DFT results

We ran derived from a search for surface states (r2SCAN) on BiBO3 in P21/c and found that its surface-to-bulk band gap ratio (semilocal DFT) is 100 %.

When orthorhombic vanadium chromium carbide V2Cr2C3(0 0 1) surface in Cmcm, no. 63 is calculated with r2SCAN meta-GGA, the surface formation energy is 2.33 J m-2.

When trigonal sodium chromium telluride NaCrTe2 in P-3m1, no. 164 is calculated with r2SCAN meta-GGA, the K_0 is 39 GPa.

Experimentally, Mg2Si (Fm-3m) has a formation enthalpy of -67 kJ/mol. We ran r2SCANh on Mg2Si in Fm-3m and found that its E_form is -0.21 eV atom⁻¹.